Computed values

- WZ AlAs (10-10) surface, slab thickness = 10.4 Å: PBEsol ionization potential 5.4 eV; vs measured: AlAs (F-43m): ionisation energy 6 eV
- KAgTe [P4/nmm], (100) surface, 14.2 Å film: PBE ionization potential 3.5 eV
- tin platinum selenide SnPtSe4 [C2/m], atomically thin sheet, number of layers: 1: rSCAN ionization potential 5.8 eV
- chalcopyrite CuInSe2 [I-42d], (110) surface, 8.1 Å film: HSEsol ionization potential 5.8 eV; vs measured: CuInSe2 (I-42d): ionisation energy 5.65 eV (single crystal, (011) face, photoelectron spectroscopy)
- Mo4SeS3Te4, sheet: PBEsol (remark: doubtful) ionization potential 5.8 eV
- lead selenide PbSe, slab model of the (001) surface, thickness ≈ 9 Å, Sr substituted for the outermost Pb: MS2 ionization potential 4.1 eV
- CdSiP2, slab model of the (11-20) surface, around 8 Å in thickness, indices relative to the ordered structure's axes, outermost P exchanged for Sb: AM05 ionization potential 4.6 eV
- magnesium tin oxide MgSn5O6 [Pmm2], atomically thin sheet, layer count 2: PBEsol+D3(BJ) (remark: doubtful) ionization potential 4.6 eV
- KSr2AsI2 [P-6m2], (11-20) surface, 9.0 Å film: PBEsol ionization potential 3.2 eV
- Ga4As3Sb (010) surface [Cm], slab thickness = 4.1 Å: PBEsol ionization potential 5.4 eV
- c-Si (001) surface, film thickness: 9.5 Å, termination: H: PBE ionization potential 5.0 eV
- Ag2CO3 [P21/m], (001) surface, 14.8 Å film: HSE06@PBE ionization potential 7.4 eV